{"compound": "Sr6Co2Rh3O15", "space_group": "No. 155", "method": "PBE+U", "highest spin moment of any atom [Bohr magnetons]": 0.810}
{"compound": "SnMnBO4", "space_group": "No. 62", "method": "r2SCAN meta-GGA", "highest spin moment of any atom [Bohr magnetons]": 3.770}
{"compound": "Gd2LaCo2", "space_group": "No. 148", "method": "PBE+U", "highest spin moment of any atom [Bohr magnetons]": 7.030}
{"compound": "Ca2HfRuO6", "space_group": "No. 123", "method": "HSEsol", "remark": "doubtful", "highest spin moment of any atom [Bohr magnetons]": 1.238}
{"compound": "BaTi3O6", "space_group": "No. 123", "method": "GGA-PBEsol", "remark": "doubtful", "highest spin moment of any atom [Bohr magnetons]": 0.986}
{"compound": "VCuCl2F", "space_group": "C2/m", "system": "at 3 GPa", "method": "revTPSS", "highest spin moment of any atom [Bohr magnetons]": 2.473}
{"compound": "cubic perovskite CsMnF3", "method": "GGA-PBE", "remark": "not the ground state", "highest spin moment of any atom [Bohr magnetons]": 4.950, "experiment": "ordered moment 4.77 μB (for Mn, 10 K, neutron powder diffraction)"}
{"compound": "CuAu-type NiPt", "system": "spins antiparallel between neighbouring (110) planes", "method": "GGA-PBEsol", "highest spin moment of any atom [Bohr magnetons]": 0.000, "energy with respect to the ferromagnetically initialized state [meV per Ni atom]": 20.35, "experiment": "Ni0.5Pt0.5 (alloy, Fm-3m): ordered moment 0.28 μB (for Ni, magnetic diffuse neutron scattering)"}